Calculated properties

Compound  Symmetry  Case  Functional  Remark  Result  measured
Sn3Mg5Na2  I4/mmm, No. 139  +0.75% biaxial strain in the (001) plane  MACE-MPA-0 (machine-learned potential)  -  ΔE vs. the undeformed cell 0.189 meV/atom; mean biaxial stress (tension positive) 0.158 GPa  -
TiSiC2  P3m1, No. 156  -  revPBE  -  hole effective mass (harmonic mean over directions) 0.344 m0  -
NbLa3O7  Cmcm, No. 63  +2.4% uniaxial strain along [100], other dimensions held  HSE06@PBE  -  calculated lowest direct bandgap 4.896 eV  -
CuH4CoO4  P-1, No. 2  -  rVV10  -  longest Cu–X distance (X = first-shell neighbor) 2.030 Å  -
Pb8C5Ge3  Pm  at 10 GPa  MACE-MPA-0 (machine-learned potential)  -  cell volume per atom 19.3 Å³ per atom  -
Al2AsSb  R3m  +2% uniaxial strain along [11-20], other dimensions held  PBE0  -  calculated band gap E_g 1.59 eV  -
ZnCuLi6  P-6m2, No. 187  -  PET-OMAD-S (machine-learned potential)  -  bulk modulus K 24 GPa  -
Mg3Cd3SSe5  P3m1, No. 156  -  DFT (PBEsol)  -  D_calc 4.356 g/cm3; mean distance to the closest neighbouring atom 2.562 Å; a 4.234 Å; unit-cell parameter c 20.55 Å; mean bond length between the Mg site and its 4 nearest neighbours 2.562 Å  -
MgLiF3  Cmcm, No. 63  -  DFT (PBE)  -  calculated band gap E_g 7.07 eV  -
Li2HOCl  Pnma, No. 62  -  PBE0@PBE  -  calculated band gap E_g 7.63 eV  -
ordered Mg0.25Hg0.75Se  Pm, No. 6  -  PBE+D3(BJ)  doubtful: it includes the strain energy of another functional's geometry  formation energy from the elements -0.40 eV per atom  -
SnAuAg2  Pm, No. 6  -  DFT (PBE)  -  cell volume per atom 19.7 Å³ per atom  -
ordered PbS0.75Se0.25  R-3m, No. 166  -2.4% uniaxial strain along [0001], other dimensions held  DFT (PBE)  -  mean distance to the closest neighbouring atom 2.996 Å; min. S–1NN distance 2.985 Å; longest S–X distance (X = first-shell neighbor) 2.988 Å  -
NbN  I41md, No. 109  -0.75% biaxial strain in the (001) plane  r2SCAN meta-GGA  -  lowest zone-center optical phonon frequency (negative if imaginary) 222.6 cm^-1  -
Al3B5N8  Pmm2, No. 25  -  r2SCAN meta-GGA  doubtful: it includes the strain energy of another functional's geometry  formation energy from the elements -1.02 eV per atom  -
GePb2C2  R3m, No. 160  -  DFT-LDA  -  formation energy from the elements 1.04 eV per atom  -
ordered SnSSe0.5Te0.5  P3m1, No. 156  -  PBE+D3(BJ)  -  out-of-plane (c-axis) ρλ product 121.9 10⁻¹⁶ Ω m²  -
NbO2  C2/m, No. 12  -1.2% biaxial strain in the (100) plane  r2SCAN meta-GGA  -  calculated band gap E_g 0.00 eV  unstrained NbO2 (I41/a): band gap 0.88 eV
FeSeO4  Cmcm, No. 63  -  DFT (PBEsol)  not the ground state  lowest zone-center optical phonon frequency (negative if imaginary) -40.73 cm^-1  -
Mn2AuZn  P4/mmm  -  r2SCAN meta-GGA  -  D(E) averaged from about 0.4 eV below to about 0.4 eV above E_F 0.442 states/eV per atom; largest atomic spin magnetic moment 4.135 μB  -
δ-TiH2  Fm-3m  at 9 GPa  DFT (PBE)  -  cell volume per atom 6.8 Å³ per atom  TiH2 (Fm-3m) at ambient pressure: volume 7.25 Å³/atom (diffraction)
Fe3InNa4O8  C2/m, No. 12  -  PBE+U  -  magnetic moment 0.31 μB per atom  -
AlB2-type MgB2  P6/mmm, No. 191  -  r2SCAN meta-GGA  -  elastic modulus C13 28.89 GPa; elastic modulus C33 289.7 GPa; elastic modulus C44 81.84 GPa; VRH Poisson's ratio 0.159; longitudinal sound speed in the polycrystalline material 11.23 km s⁻¹; S-wave velocity of the polycrystalline material 7.149 km s⁻¹  Poisson's ratio 0.181 (ceramic, resonant ultrasound spectroscopy)
HgMg5STe5  Cm, No. 8  -  DFT (PBE)  -  calculated band gap E_g 1.59 eV  -
Tl2VCS  P-6m2  spins ferromagnetic  PW91  doubtful  cell volume per atom 20.5 Å³ per atom  -
Fe2BaP2O8  P-1, No. 2  -  r2SCAN meta-GGA  -  magnetic moment 0.62 μB per atom  -
InBAs2  P3m1  -  r2SCAN meta-GGA  -  D(E) averaged from about 0.2 eV below to about 0.2 eV above E_F 0.125 states/eV per atom  -
Mo3SSe3Te2  -  sheet, +1% biaxial strain in its plane  PET-OMAD-S (machine-learned potential)  -  ΔE vs. the undeformed cell 2.349 meV/atom; mean in-plane 2D stress (positive = tensile) 1.189 N/m  -
alpha-GaPO4  P3121  -  PBE0@PBE  -  calculated band gap E_g 7.07 eV  band gap 7.1 eV
TiSnPb2S6  Amm2, No. 38  at 1 GPa  DFT (PBEsol)  -  calculated band gap E_g 1.05 eV  -
Zn3MgHg2Se6  Cm, No. 8  -  PET-MAD-S 1.6 (machine-learned potential)  -  cell volume per atom 25.4 Å³ per atom  -
rhombohedral SnCdO3  -  +2.4% uniaxial strain along [0001]  PET-OMAD-S+D3(BJ) (machine-learned potential)  -  cell volume per atom 12.9 Å³ per atom  -